Calculated properties

Experimentally, unstrained BP (zinc blende, F-43m) has a highest zone-centre phonon of 794 cm⁻¹ (300 K, Raman scattering). According to PBEsol, cubic BP (uniaxial [110] strain of -1%) (remark: without LO-TO splitting) has a maximum zone-center phonon frequency (no LO-TO splitting) of 821 cm⁻¹.
At the PBEsol level, Ni₄TaHfSi₄ (Cmmm) (pressure: 15 GPa) (remark: without LO-TO splitting) shows a maximum zone-center phonon frequency (no LO-TO splitting) of 606 cm⁻¹.
At the rev-vdW-DF2 level, Ru₂SiP (P4/mmm) (remark: without LO-TO splitting) shows a maximum zone-center phonon frequency (no LO-TO splitting) of 451 cm⁻¹.
At the PBEsol level, YGaAl2N4 (Pmm2) (remark: without LO-TO splitting) shows a maximum zone-center phonon frequency (no LO-TO splitting) of 699 cm⁻¹.
At the PET-MAD-S 1.6 (machine-learned potential) level, InZnPtRh (Pmmm) (remark: without LO-TO splitting) shows a maximum zone-center phonon frequency (no LO-TO splitting) of 216 cm⁻¹.
According to PBEsol, CsF₂ (I4/mmm) (+1.8% shear, axes [110] and [001]) (remark: doubtful: the differences between the cells may be largely numerical noise or rounding; without LO-TO splitting) has a maximum zone-center phonon frequency (no LO-TO splitting) of 302 cm⁻¹.
At the optPBE-vdW level, Ga₂AgHf₃ (P4/mmm) (remark: without LO-TO splitting) shows a maximum zone-center phonon frequency (no LO-TO splitting) of 195 cm⁻¹.
At the PET-OMat-S (machine-learned potential) level, PbCo₂Sc (Fm3̄m) (remark: without LO-TO splitting) shows a maximum zone-center phonon frequency (no LO-TO splitting) of 237 cm⁻¹.
According to PBEsol, BiScO₄ (C2/c) (remark: without LO-TO splitting) has a maximum zone-center phonon frequency (no LO-TO splitting) of 628 cm⁻¹.
At the r²SCAN level, Al₂SrO₄ (Pnma) (pressure: 5 GPa) (remark: without LO-TO splitting) shows a maximum zone-center phonon frequency (no LO-TO splitting) of 792 cm⁻¹.
At the PBEsol level, Sn₃Ge₅ (Cm) ((001)-plane biaxial strain: +3%) (remark: without LO-TO splitting) shows a maximum zone-center phonon frequency (no LO-TO splitting) of 242 cm⁻¹.
According to r²SCAN, SnHf₂Te₃H₆ (Cm) (remark: without LO-TO splitting) has a maximum zone-center phonon frequency (no LO-TO splitting) of 1226 cm⁻¹.
According to r²SCAN, Ni₂Co₃Fe (P2/m) (remark: without LO-TO splitting) has a maximum zone-center phonon frequency (no LO-TO splitting) of 293 cm⁻¹.
At the MACE-MPA-0 (machine-learned potential) level, V₂ZrHfGe₂ (I4mm) (lattice fixed to that of HfZrNb₂Ge₂) (remark: without LO-TO splitting) shows a maximum zone-center phonon frequency (no LO-TO splitting) of 242 cm⁻¹.
According to HSE06, MgCaPH (R3̄m) ((112̄0)-plane biaxial strain: +1%) (remark: without LO-TO splitting) has a maximum zone-center phonon frequency (no LO-TO splitting) of 1159 cm⁻¹.
According to r²SCAN, SrMg2N2 (P-3m1) (-1% biaxial strain in the (0001) plane) (remark: without LO-TO splitting) has a maximum zone-center phonon frequency (no LO-TO splitting) of 516 cm⁻¹.